- YScCO (P6₃mc, no. 186): MS-B86bl effective mass of electrons 0.81 m_e
- gamma′-gallium monoselenide (R3̄m, no. 166), (0001) in-plane biaxial strain of -4.5%: HSEsol theoretical direct gap Eg,dir 2.864 eV [expt.: unstrained GaSe (phase not stated): smallest direct gap = 2.11 eV (77 K, at zone centre, electroreflectance)]
- Ba₂GeI₆ (R3̄m, no. 166): rVV10 average volume per atom 45.5 Å³ per atom
- half-Heusler ZrIrSb, (001) in-plane biaxial strain of -2.4%: HSE03 theoretical band gap Eg 1.79 eV [expt.: unstrained ZrIrSb (F-43m): optical gap = 1.9 eV (diffuse reflectance)]
- HfAuCoZn (F-43m): r2SCAN (remark: not the ground state) average volume per atom 15.9 Å³ per atom
- K4Cu4Se3S (Imm2): PET-MAD-S 1.6 (machine-learned potential) compression modulus 39 GPa
- LaHf₂Al₄ (I4/mmm, no. 139): HSE06 formation energy -0.41 eV atom⁻¹
- Pb2Sn2SeS2Te (Pmmm): mBEEF formation energy -0.36 eV atom⁻¹